DFT results

PET-OMAD-S (machine-learned potential) gives SrTiO₃ (strontium titanate) (Amm2) a volume of 12 Å³ per atom. In experiments on SrTiO3 (Pm-3m), the volume is 11.91 Å³/atom (diffraction). LDA gives HfGeO₄ (hafnium germanate) (Cmmm) (biaxially strained by +3% in the (001) plane, cell otherwise fixed) a lowest optical phonon at the zone centre (negative if imaginary) of 141.6 cm⁻¹. PBEsol gives Ag₂Ge₂O₃ (R3̄m) (pressurized to 1.5 GPa) a lattice constant a of 5.552 Å, a lattice constant c of 10.99 Å, a density of 6.947 g/cm³, a mean distance to the nearest neighbour of 2.076 Å, a shortest distance from Ag to its first shell of neighbours of 2.433 Å and a longest distance from Ag to its first shell of neighbours of 2.776 Å. revPBE+D3(BJ) predicts that gamma-silicon nitride has a theoretical smallest direct gap of 3.522 eV. As measured, it has a band gap of 5.05 eV. LDA predicts that δ′-niobium nitride (P6₃/mmc) (remark: doubtful) has a mean Fermi velocity of 4.121 10⁵ m/s. RPBE predicts that Mg₂PbSbBr₃ (P4/mmm) (pressurized to 2 GPa) has a density of states within about 0.2 eV of the Fermi level of 0.126 states/eV per atom. LDA gives InGa3N4 (P3m1) a volume of 12 Å³ per atom. PBE+D3(BJ) predicts that InBNSb (Cm) has a shortest distance from In to its first shell of neighbours of 2.281 Å and a longest distance from In to its first shell of neighbours of 2.386 Å. PBEsol predicts that Mg₅Cd₃S₈ (P222) has an electron effective mass of 0.22 electron masses. MACE-MPA-0 (machine-learned potential) predicts that Co₃Cu₂ (P3̄m1) (+1.2% [0001] uniaxial strain) has an energy relative to the unstrained cell of 1.316 meV/atom and a uniaxial stress, positive in tension of 3.088 GPa. r²SCAN gives K2NiF4-type Ca2GeO4 (I4/mmm) (at 10 GPa) a theoretical band gap of 4.7 eV. PBEsol gives HfSnGe₄Si₂O₁₆ (Cm) (under biaxial strain of -3% in the (100) plane) a theoretical smallest direct gap of 2.715 eV. PBE gives YSc2InN4 (I-4m2) a lattice constant a of 4.679 Å, a lattice constant c of 9.338 Å, a density of 5.681 g/cm³, a mean distance to the nearest neighbour of 2.264 Å, a shortest distance from N to its first shell of neighbours of 2.221 Å and a longest distance from N to its first shell of neighbours of 2.447 Å. PBEsol gives HfZrCrN₃ (Imm2) (remark: doubtful) a formation energy of -1.5 eV per atom. vdW-DF-cx predicts that ScSbSeTe₂ (R3m) (under biaxial strain of -1% in the (0001) plane) has a theoretical band gap of 0.0 eV. PBEsol predicts that NaHV2O6 (R3) has a volume of 11 Å³ per atom. PET-OMAD-S (machine-learned potential) predicts that Sn2ZnCd3SSe5 (P3m1) has a volume of 29 Å³ per atom. CHGNet 0.3.0+D3(BJ) (machine-learned potential) gives perovskite potassium nickel trifluoride (remark: without LO-TO splitting) a highest zone-center phonon of 299 cm⁻¹. As measured, it has a highest zone-centre phonon of 458 cm⁻¹ (cubic perovskite, highest of three infrared-active f1u modes, infrared absorption). HSE06@PBE gives SnGe₃Si₁₂ (Cm) (under biaxial strain of +2.4% in the (100) plane) (remark: doubtful: the step to a band edge, which was taken from another method's bands, may not hold here) a theoretical smallest direct gap of 0.964 eV. PBE predicts that Tb₄V₂C (Fd3̄m) has a lattice constant a of 13.66 Å. PBEsol gives rock-salt NaBr (Fm-3m) an electron effective mass of 0.31 electron masses. r²SCAN predicts that LaC₂ (lanthanum dicarbide) (I4/mmm) (keeping the YC₂ lattice) has a lowest optical phonon at the zone centre (negative if imaginary) of 370.2 cm⁻¹. r2SCAN+rVV10 gives TaWSe2Te2 (P-6m2) a density of states within about 0.2 eV of the Fermi level of 0.508 states/eV per atom. r²SCAN predicts that Y2SiGeO7 (Cm) (-1% uniaxial strain along [010]) has an electron effective mass of 0.49 electron masses. PBE gives MgCuO₂ (Cm) a mean distance from the Cu site to its 4 nearest neighbours of 1.995 Å. GFN1-xTB (tight binding) predicts that wurtzite indium phosphide has a bulk modulus of 68 GPa. In experiments on InP (F-43m), the bulk modulus is 72.9 GPa. PBE predicts that MoReS₄ (P3̄m1) (pressurized to 6 GPa) has a density of states within about 0.4 eV of the Fermi level of 0.415 states/eV per atom. PBEsol predicts that Mg₂CdHgTe₄ (Cm) (under biaxial strain of -0.75% in the (001) plane) has a longest distance from Te to its first shell of neighbours of 2.827 Å and a strain normal to the (001) plane of 0.921 %. PBEsol predicts that CdAgPO₄ (Cmcm) (under biaxial strain of -1% in the (001) plane) has a lattice constant a of 5.512 Å, a lattice constant b of 8.953 Å, a lattice constant c of 6.951 Å, a density of 6.105 g/cm³, a mean distance to the nearest neighbour of 1.757 Å and a shortest distance from P to its first shell of neighbours of 1.539 Å. PBE predicts that delafossite copper indium oxide (R3̄m) (under biaxial strain of +2.25% in the (0001) plane) has a volume of 15 Å³ per atom. Measurements on unstrained CuInO2 (R-3m) find a volume of 13.60 Å³/atom (diffraction). PET-OMat-S (machine-learned potential) gives NaNbO₃ (sodium niobate) (Amm2) (-1% [010] uniaxial strain) an energy relative to the unstrained cell of 0.685 meV/atom and a uniaxial stress, positive in tension of -1.646 GPa. PBE predicts that Sr2PbTi3O9 (P4/mmm) (+1% biaxial strain in the (001) plane, other dimensions held) (remark: doubtful: the result may have an error that comes from the set-up or the analysis) has an electron effective mass of 0.65 electron masses.